MACE-MPA-0 (machine-learned potential) predicts that CoVN2 (space group R-3m, no. 166) has a volume of 8.2 A^3/atom.

GGA-PBE predicts that TiSnO (space group P3m1) has a volume of 20.5 A^3/atom.

LDA gives FeNiSi2 (space group P21, no. 4) (under biaxial strain of -3% in the (001) plane) a volume of 10.2 A^3/atom.

In the lab, Cd2As3I (C2/c) shows a volume of 26.35 Å³/atom (diffraction). PET-MAD-S 1.6 (machine-learned potential) predicts that Cd2As3I (space group C2/c) has a volume of 27.2 A^3/atom.

GGA-PBEsol predicts that ordered Sn0.125Ge0.125Si0.75 (space group R3m, no. 160) has a volume of 22.0 A^3/atom.

GGA-PBEsol gives Na3ScI6 (space group Fm-3m, no. 225) (pressurized to 3 GPa) a volume of 35.1 A^3/atom.

MACE-MPA-0 (machine-learned potential) predicts that NaLaSn2O6 (space group Pmm2, no. 25) has a volume of 13.6 A^3/atom.

PET-OMAD-S (machine-learned potential) gives GaAl2As2Bi (space group P3m1, no. 156) a volume of 25.6 A^3/atom.

PET-MAD-S 1.6 (machine-learned potential) gives YGaSe2H2 (space group Pmm2, no. 25) a volume of 15.5 A^3/atom.

LDA gives InAuS (space group Cmme) a volume of 26.3 A^3/atom.

LAK predicts that In6AlAs7 (space group R3m, no. 160) has a volume of 29.0 A^3/atom.

MACE-MPA-0 (machine-learned potential) predicts that Zr2FeBiTe2 (space group P-4m2, no. 115) (under biaxial strain of -1.5% in the (001) plane) has a volume of 22.6 A^3/atom.

MACE-MPA-0 (machine-learned potential) gives WTiO4 (space group I-4m2) (at 5 GPa) (remark: doubtful: it relaxed to a cell whose proportions differ from the given one's by over 8%) a volume of 12.2 A^3/atom.

MACE-MPA-0 (machine-learned potential) gives Pb3Zr2SnO9 (space group Pm, no. 6) a volume of 15.0 A^3/atom.

Experiment gives unstrained SiC (F-43m) a volume of 10.35 Å³/atom (diffraction). PET-OMAD-S (machine-learned potential) predicts that 3C-silicon carbide (under biaxial strain of -1.5% in the (111) plane) has a volume of 10.1 A^3/atom.

rigid-ion Morse (force field) gives Ba2ZrTiO6 (space group P4/mmm) (-3% uniaxial strain along [110]) a volume of 13.6 A^3/atom.

GGA-PBEsol predicts that ordered Zr0.8Hf0.2S2 (space group Immm, no. 71) has a volume of 19.7 A^3/atom.

Experiment gives GeTe (Fm-3m) a volume of 26.81 Å³/atom (diffraction). LDA gives gamma-germanium monotelluride (remark: doubtful) a volume of 26.0 A^3/atom.

In the lab, CaS (Fm-3m) shows a volume of 23.03 Å³/atom (diffraction). GGA-PBE gives rock-salt calcium sulphide a volume of 23.4 A^3/atom.

In the lab, unstrained C (Fd-3m) shows a volume of 5.67 Å³/atom (293 K, diffraction). AIREBO (force field) gives cubic diamond (carbon) (under biaxial strain of -1.5% in the (001) plane) a volume of 5.5 A^3/atom.

Experimentally, unstrained Sn (Fd-3m) has a volume of 34.19 Å³/atom (diffraction). GGA-PBE predicts that α-tin (+1.6% [001] uniaxial strain) has a volume of 36.9 A^3/atom.

r²SCAN predicts that InAlO3 (space group P63/mmc, no. 194) (under biaxial strain of -0.75% in the (0001) plane) has a volume of 10.8 A^3/atom.

In experiments on YRh2 (Fd-3m), the volume is 17.49 Å³/atom (diffraction). GGA-PBE predicts that YRh2 (space group Fd-3m) has a volume of 18.0 A^3/atom.

GGA-PBE gives MgS2 (space group R-3m, no. 166) a volume of 21.5 A^3/atom.